DFT results

| formula | symmetry | case | functional | remark | result | lab value |
|---|---|---|---|---|---|---|
| SnS | Pnma | - | HSE06+D3 | - | theoretical electronic band gap 0.9 eV | band gap 1.16 eV (orthorhombic (GeS-type, Pnma), single crystal, 20 K, x-polarised optical absorption) |
| W2BeB(102) surface | Amm2 | - | DFT-r2SCAN | - | surface formation energy 3.5 J/m2 | - |
| Ti3AlN | Cmcm | - | DFT-r2SCAN | - | theoretical electronic band gap 0.0 eV | - |
| In5SnSb3Te | P1 | - | r²SCAN+rVV10 | without scattering by electrons | κ_ph,a (300 K, r2SCAN BTE) 5.58 W/(m·K); BTE-calculated b-direction phonon thermal conductivity κ_ph at room temperature in r2SCAN 5.68 W/(m·K); phonon thermal conductivity along the c axis at room temperature from r2SCAN Boltzmann transport calculations 5.64 W/(m·K); average LTC at room temperature excluding isotope scattering, from r2SCAN Boltzmann transport calculations 5.70 W/(m·K); lattice contribution to the thermal conductivity at room temperature, maximized over direction (Boltzmann equation, r2SCAN functional) 5.76 W/(m·K) | - |
| La2Te(001) surface | Pnma | - | r²SCAN+rVV10 | perhaps lowered by a distortion | surface formation energy 0.8 J/m2 | - |
| NbCoSi | Pnma | (012) surface, no spin | DFT-r2SCAN | - | work function 4.3 eV | - |
| HgAl2S4 | Fd-3m | - | r²SCAN+rVV10 | - | calculated density 4.68 g cm⁻³; decomposition energy (negative if stable) -17 meV/atom; cohesive energy E_c 3.91 eV per atom | density 4.68 g/cm³ (spinel, metastable high-pressure phase, X-ray density) |
| Na3BP2 | P21/c | - | DFT-HSE06 | - | BTE-calculated κ_latt in the direction of easiest heat flow at room temperature (DFT-HSE06) 1.12 W/(m·K) | - |
| ScBC | Cmcm | - | DFT-r2SCAN | - | net magnetic moment μ 0.0 μB per atom | - |
| Zr5Sn3Si | P63/mcm | (0001) surface | r²SCAN+rVV10 | - | work function 3.5 eV | - |
| Nb3WSe2S6 | Imm2 | - | rev-vdW-DF2 | - | calculated density 5.81 g cm⁻³; decomposition energy (negative if stable) 33 meV/atom; electronic density of states at the Fermi level N(E_F) 0.64 per eV per atom | - |
| CeNiTeO6(210) surface | P42nm | - | r²SCAN+U | may be polar | surface formation energy 1.1 J/m2 | - |
| Pd5B3 | I4/mcm | - | r²SCAN, from the Fermi surface | - | average plasma frequency 3.43 eV | - |
| Bi4CdTe7 | P-3m1 | - | HSE06+D3 | - | cell volume per atom 31 Å3/atom | - |
| AgHgAsO4 | Cmcm | - | DFT-r2SCAN | - | calculated density 7.51 g cm⁻³; decomposition energy (negative if stable) 33 meV/atom; cohesive energy E_c 3.35 eV per atom | - |
| AgZn2GaSe2S2 | Cm | - | AMSET without the carriers' screening of phonons (r²SCAN's bands fitted to HSE06's, with spin-orbit coupling) | - | AMSET-calculated electron mobility μ_e at 600 K 68 cm² V⁻¹ s⁻¹; AMSET power factor at 600 K and optimal electron doping 3.9 μW/(cm K²); AMSET-predicted Seebeck coefficient α at 600 K for 10¹⁹ cm⁻³ electron doping -203 uV/K; peak dimensionless figure of merit for electron carriers at 600 K with an assumed phonon thermal conductivity κ_ph 0.20; μ_e (AMSET, 600 K, second-best axis) 61 cm² V⁻¹ s⁻¹; intrinsic electron–polar-phonon scattering rate at 600 K 101.5 per ps | - |